Simulation summary

CrBr2F (Immm) | r2SCAN+rVV10 | calculated band gap: 1.7 eV
La2CoN (P-3m1, No. 164) | r2SCAN | formation energy: -0.7 eV/atom
Rb2NiVS4 (Fddd, No. 70) | r2SCAN+rVV10 | volume: 26 Å³/atom
LiOH·3H2O (P1, No. 1) | r2SCAN+rVV10 | formation energy: -1.2 eV/atom
SrYCoMnO6 (P-1, No. 2) | r2SCAN+U | calculated band gap: 1.0 eV
Cs2NiSb2 (Cmcm, No. 63) | mBJ | calculated excess of the least direct gap over the band gap in mBJ: 0.04 eV
FeRu3Ir4 (Cmmm, No. 65), ISPIN = 1 | PBE | formation energy: 0.0 eV/atom
NaLaMg7As6 (P312) | r2SCAN | density: 3.74 g/cm³ | energy above competing phases: 6 meV/atom | cohesive energy: 3.21 eV/atom
Ca2(O2)3 (R-3c, No. 167) | r2SCAN (remark: the magnetic order is undecided) | largest atomic moment: 0.23 μB | magnetisation: 0.24 T | size of the spin polarisation at Fermi level: 100 % | lead of parallel spins over the best other order: 3 meV per magnetic atom
CsLi2Tl2Sn2 (R-3m, No. 166) | r2SCAN | formation energy: -0.3 eV/atom
SmCd3 (Pm-3m, No. 221) | r2SCAN | formation energy: -0.3 eV/atom
LiAgMnTe2 (Fdd2, No. 43) | r2SCAN | density: 5.20 g/cm³ | energy above competing phases: 39 meV/atom | cohesive energy: 3.03 eV/atom
VTcO4 (I41md) | r2SCAN | volume: 10 Å³/atom
GaSbTe (Pmc2_1, No. 26) | rev-vdW-DF2 | calculated excess of a free layer's least direct gap over its band gap: 0.00 eV | depth of a free layer's highest filled level below the vacuum's: 5.16 eV | step in the vacuum level across a free layer: 0.00 eV | calculated excess of a free layer's band gap over the crystal's: 0.23 eV | net moment of a free layer: 0 μB per nm²
LiTl2AgTe2 (P-4m2) | HSE06 | calculated least direct gap: 1.89 eV
Cs3Mn2As2F13 (C2/m, No. 12) | r2SCAN+U | largest atomic moment: 4.22 μB | magnetisation: 0.00 T | lead of parallel spins over the best other order: -15 meV per magnetic atom
Ba3AlS4Cl (I4/mcm) | PBE | net magnetic moment: 0.0 μB/atom
Ba3CuPdO5 (Imma, No. 74) | r2SCAN | largest atomic moment: 0.48 μB | magnetisation: 0.00 T | lead of parallel spins over the best other order: -71 meV per magnetic atom
RbSnAs (P63mc) | PBE | net magnetic moment: 0.0 μB/atom
LuAcCl6 (P3, No. 143) | r2SCAN+rVV10 | formation energy: -2.7 eV/atom
CsSi (Cmcm) | r2SCAN | volume: 38 Å³/atom; vs experiment: CsSi (P-43n): volume = 38.53 Å³/atom (293 K, diffraction)
TiNiAl (Cmcm) | r2SCAN | density: 5.36 g/cm³ | energy above competing phases: 27 meV/atom | cohesive energy: 4.86 eV/atom | states at Fermi level: 0.82 per eV per atom
Mg3NiO4 (P4/mmm, No. 123) | r2SCAN+U | formation energy: -2.6 eV/atom
AgAuS (I41/amd) | r2SCAN | density: 7.36 g/cm³ | energy above competing phases: 26 meV/atom | cohesive energy: 3.16 eV/atom; vs experiment: AgAuS (petrovskaite): density = 9.44 g/cm³ (X-ray density)
Sr2BiScO6 (P2_1/c, No. 14) | PBE | volume: 14 Å³/atom
spinel magnesium scandium selenide | r2SCAN | calculated least direct gap: 1.53 eV; vs experiment: band gap = 2.3 eV (powder, optical absorption)
BiCuO2 (P2_1/m, No. 11) | PBE | net magnetic moment: 0.0 μB/atom
BaFe2SeS3 (Cm, No. 8) | r2SCAN | volume: 24 Å³/atom
Ca3NiCrO6 (R-3c, No. 167) | r2SCAN (remark: the magnetic order is undecided) | largest atomic moment: 1.63 μB | magnetisation: 0.00 T
Li5Fe4O8 (P1) | r2SCAN | density: 3.59 g/cm³ | cohesive energy: 4.73 eV/atom
B3Se2S3I (P2_1/m, No. 11) | HSE06 | calculated least direct gap: 1.82 eV
Ca2LaVO6 (Cmc2_1, No. 36) | r2SCAN | density: 4.14 g/cm³ | energy above competing phases: -21 meV/atom | cohesive energy: 6.26 eV/atom